First-principles data

- BaCa3O12 in C2: r²SCAN0 calculated band gap E_g 5.80 eV
- Al2Mn3B2 in Cmmm, ferromagnetic (001) planes stacked antiferromagnetically: HISS calculated band gap E_g 0.00 eV
- HgCd3Se2Te2 in R3m: r2SCAN (remark: doubtful: the gap is so narrow that the bands may be inverted) hole effective mass (harmonic mean over directions) 0.091 m_0
- Cu2CaSrAs2 in P-3m1: rMS-RPBEl density of states within about 0.2 eV of the Fermi energy 0.094 states/eV per atom
- LaLuTa2N4O2 in Fmm2: LC-ωPBE energy at which optical absorption first reaches 10 per micrometre 7.068 eV, reflectivity at 589 nm 15.64 %, n(589 nm) 2.309, k at 589 nm 0.000, n(193 nm) 2.829, k at 193 nm 0.000
- CaPdSi3 in Cmmm: r2SCAN density of states within about 0.2 eV of the Fermi energy 0.299 states/eV per atom
- La3MgN in Pmmm: HSE06 (remark: without LO-TO splitting) highest optical phonon frequency at Γ 302 cm⁻¹
- PdCs2F3Br in Amm2, -2.25% isotropic strain within the (001) plane: HSE06 calculated band gap E_g 3.42 eV
- K3Na2AuO2Te in P-4m2, +1% biaxial strain in the (001) plane: HLE17 CBM effective mass 0.66 m_0
- CsGeI2Br in Pmmm: PET-MAD-S 1.6 (machine-learned potential) compression modulus 19 GPa
- SrBa2In3AsSb2 in Amm2, with the lattice vectors of Na3Ba2SrAsSb2: LDA density of states within about 0.2 eV of the Fermi energy 0.444 states/eV per atom
- C28H18N2O2 in P21/c, external pressure of 3 GPa: MACE-MPA-0+D3(BJ) (machine-learned potential) (remark: doubtful: it relaxed to a cell whose proportions differ from the given one's by over 8%; without LO-TO splitting) highest optical phonon frequency at Γ 3259 cm⁻¹ [experiment: C28H18N2O2 (P21/c) at ambient pressure: highest zone-centre phonon = 3376 cm⁻¹ (powder, infrared absorption in KBr)]
- MgSrGe4 in P6/mmm: LDA (remark: doubtful) density of states within about 0.2 eV of the Fermi energy 0.390 states/eV per atom
- Ge2TiSiO8 in Pmmm: TPSS CBM effective mass 0.88 m_0
- GaInPSb in P2221, with the lattice vectors of InAlPSb: r2SCAN average nearest-neighbor distance ⟨d_NN⟩ 2.532 Å, mean bond length between the Ga site and its 4 nearest neighbours 2.543 Å
- NiTl2Cl5 in I4mm: HISS magnetization M 0.12 Bohr magnetons per atom